First-principles data

Calculations on NiFeLaSi2 in I-4m2 with TM yield a volume per atom of 15.8 Å³/atom.
With DFT (PBEsol), we obtain for CsSbCl6 in R-3 (-1.2% biaxial strain in the (0001) plane) a lowest zone-centre optic mode frequency (negative when imaginary) of 37.84 cm-1, a mean electronic dielectric constant ε_∞ of 3.207, a long-wavelength refractive index n_∞ averaged over polarisation directions of 1.791 and a signed birefringence (n_ε − n_ω) of 0.031.
With optB88-vdW, we obtain for B3 BeTe a theoretical E_g of 2.19 eV. In the lab, it shows a band gap of 2.8 eV (indirect).
Calculations on Ti2Ge in P4/nmm with vdW-DF2 yield an enthalpy of formation of -0.41 eV per atom.
With hybrid DFT (HSE06), we obtain for Ge2C3 in C2/m a crystallographic density D_x of 5.620 g cm⁻³, a mean distance to the closest neighbouring atom of 1.760 angstrom, a cell length a of 15.74 angstrom, a b-axis lattice constant of 3.114 angstrom, a c of 4.552 angstrom and an angle between the a and c axes of the conventional cell of 106.2 degrees.
Calculations on hcp Cd in P63/mmc with PBEsol+D3 yield a volume per atom of 20.4 Å³/atom. In experiments on it, the volume is 21.59 Å³/atom (diffraction).
With DFT (r2SCAN), we obtain for Al2InP3 in P3m1 (at 1 GPa) a theoretical E_g of 1.55 eV.
With hybrid DFT (HSE06), we obtain for Sc2LaSi6 in P6/mmm a theoretical E_g of 0.00 eV.
Calculations on rhombohedral WS2 (+0.5% uniaxial strain along [11-20]) with r²SCAN+rVV10 yield a volume per atom of 18.1 Å³/atom. Measurements on unstrained WS2 (R3m) find a volume of 17.74 Å³/atom (diffraction).
Calculations on CdZn3At8 in P-3m1 with rVV10 yield a bulk elastic modulus of 22 GPa.
Calculations on Mo2STe3 in P-3m1 (-3% biaxial strain in the (0001) plane) with BEEF-vdW yield a volume per atom of 23.8 Å³/atom.
With DFT (PBEsol), we obtain for Fr2ZnH4 in I4/mmm a hole effective mass (harmonic mean over directions) of 0.858 m₀, a Hill-averaged shear modulus G_H of 13.12 GPa, a VRH-averaged elastic modulus E of 31.11 GPa, a C11 of 37.19 GPa and a C12 of 11.26 GPa.